At the DFT-HSE06 level, LaAlF<sub>6</sub> (lanthanum aluminum fluoride) (Fm-3m) shows a calculated VBM–CBM gap of 9.27 eV.

According to DFT-HSE06, Y<sub>2</sub>O<sub>2</sub>S (Pnma) has a calculated VBM–CBM gap of 3.83 eV. Experimentally, Y2O2S (P-3m1) has a band gap of 4.8 eV.

According to DFT-HSE06, barite-type KClO<sub>4</sub> has a calculated VBM–CBM gap of 7.90 eV. Experiment gives KClO4 (Pnma) a band gap of 6.0 eV (approximate value).

According to DFT-HSE06, cubic Rb<sub>3</sub>Bi (Fm-3m) has a calculated VBM–CBM gap of 0.64 eV.

According to DFT-HSE06, Li<sub>2</sub>ZnGeO<sub>4</sub> (I-42m) has a calculated VBM–CBM gap of 4.92 eV.

At the DFT-HSE06 level, Cs<sub>2</sub>TiS<sub>6</sub> (cesium titanium sulfide) (C2/c) shows a calculated VBM–CBM gap of 2.19 eV.

According to DFT-HSE06, Li2MnOS (Pmma) has a calculated VBM–CBM gap of 2.83 eV.

According to DFT-r2SCAN, KAgSe (potassium silver selenide) (P4/nmm) has a calculated VBM–CBM gap of 0.94 eV.